LDA+SOC run on α-elemental tin (space group Fd-3m, no. 227), at 4 GPa finished: density of electronic states g(E) within roughly 0.2 eV on either side of the Fermi level = 0.056 states/eV per atom
GGA-PBEsol run on AlN3ScY (space group P3m1, no. 156) finished: G_VRH = 122.8 GPa, Young's modulus (Voigt–Reuss–Hill average) = 306.6 GPa, elastic constant C11 = 372.2 GPa, elastic constant C12 = 131.2 GPa, elastic constant C13 = 97.87 GPa
PET-OMat-S (machine-learned potential) run on N2ScZr (space group P4/mmm, no. 123), 1 + 1 superlattice finished: formation energy per atom = -1.94 eV per atom
PET-OMAD-S (machine-learned potential) run on BiSbSc2 (space group P4/mmm, no. 123) finished: G_VRH = 36.22 GPa, Young's modulus (Voigt–Reuss–Hill average) = 92.22 GPa, maximum zone-centre vibrational frequency of the computational cell = 210.6 1/cm, ScSb–ScBi mixing energy (Fm-3m endmembers as reference) = 2.506 meV per atom, ν (Hill average) = 0.273, longitudinal sound velocity vl (polycrystalline) = 4.096 km s⁻¹
GGA-PBEsol run on LaLuV2O8 (space group I-4m2) finished: static dielectric constant = 12.8
GGA-PBEsol run on CMo2NTi4 (space group P-3m1, no. 164) finished: volume per atom = 12.9 Å³ per atom
GGA-PBEsol run on CuLaSb2 (space group P4/nmm, no. 129) finished: elastic constant C44 = 36.03 GPa, ν (Hill average) = 0.296, longitudinal sound velocity vl (polycrystalline) = 3.957 km s⁻¹, aggregate shear-wave velocity VS = 2.129 km s⁻¹, ΘD (elastic) = 245.3 K; vs experiment: Debye temperature = 231 K (with a measured composition of LaCu₀.₉₇Sb₂, from the low-temperature heat capacity, on a single crystal)
rev-vdW-DF2 run on CsCl-type TaW finished: density of electronic states g(E) within roughly 0.4 eV on either side of the Fermi level = 0.767 states/eV per atom, alloy formation energy referenced to the Im-3m phases of tungsten and tantalum = -102.1 meV per atom
GW (G0W0@PBE) run on ordered Mg0.5Zn0.5O (space group P4/mmm, no. 123), +2.4% biaxial strain in the (110) plane, other dimensions held finished: calculated energy gap = 2.98 eV; vs experiment: Mg0.5Zn0.5O (alloy): band gap = 4.5 eV (film)
GGA-PBEsol run on CaMg2Sb2 (space group P-3m1, no. 164), -0.5% biaxial strain in the (0001) plane finished: strain perpendicular to the (0001) plane = 0.335 %
LAK run on γ-titanium monoaluminide finished: density of electronic states g(E) within roughly 0.4 eV on either side of the Fermi level = 0.772 states/eV per atom
GGA-PBEsol run on ordered Si0.5Ge0.5 (space group P-6m2, no. 187), +1.2% biaxial strain in the (0001) plane finished: volume per atom = 21.7 Å³ per atom
GGA-PBE run on argutite (germanium(IV) oxide), +1.5% biaxial strain in the (001) plane finished: volume per atom = 10.0 Å³ per atom; vs experiment: unstrained GeO2 (P42/mnm): volume = 9.23 Å³/atom (diffraction)
DFT-LDA run on L12 LuPt3 (space group Pm-3m) finished: density of electronic states g(E) within roughly 0.2 eV on either side of the Fermi level = 0.666 states/eV per atom, mean magnitude of the group velocity on the Fermi surface = 4.073 10⁵ m/s
GGA-PBE run on CHfN2Zr2 (space group I4/mmm, no. 139), on the lattice of Ti2HfCN2 finished: density of electronic states g(E) within roughly 0.2 eV on either side of the Fermi level = 0.228 states/eV per atom
GLLB-SC run on MgAl2O4 spinel (space group Fd-3m) finished: effective mass of electrons = 0.43 m0
GGA-PBEsol run on CGeMo2 (space group P63/mmc, no. 194) finished: volume per atom = 13.0 Å³ per atom
MACE-MPA-0 (machine-learned potential) run on BCHf2 (space group R-3m, no. 166) finished: elastic constant C44 = 150.6 GPa, ν (Hill average) = 0.252, longitudinal sound velocity vl (polycrystalline) = 5.620 km s⁻¹, aggregate shear-wave velocity VS = 3.235 km s⁻¹, ΘD (elastic) = 450.3 K
GGA-PBEsol run on AuCu6Pt (space group Fm-3m, no. 225) finished: formation energy per atom = -0.11 eV per atom
PET-OMAD-S (machine-learned potential) run on CdCN2 (cadmium carbodiimide) (space group R-3m, no. 166) finished: elastic constant C44 = 9.44 GPa, ν (Hill average) = 0.392, longitudinal sound velocity vl (polycrystalline) = 5.001 km s⁻¹, aggregate shear-wave velocity VS = 2.110 km s⁻¹, ΘD (elastic) = 301.6 K
r²SCAN run on A15 AuV3 (space group Pm-3n, no. 223) finished: formation energy per atom = -0.07 eV per atom
AM05 run on KLiSe (space group P4/nmm, no. 129) finished: calculated minimum direct band gap = 2.646 eV
HSE06@PBE run on HfSiC2 (space group R3m), +1% biaxial strain in the (0001) plane, other dimensions held finished: calculated energy gap = 2.08 eV
PBEsol0 run on half-Heusler BiNiY finished: calculated energy gap = 0.99 eV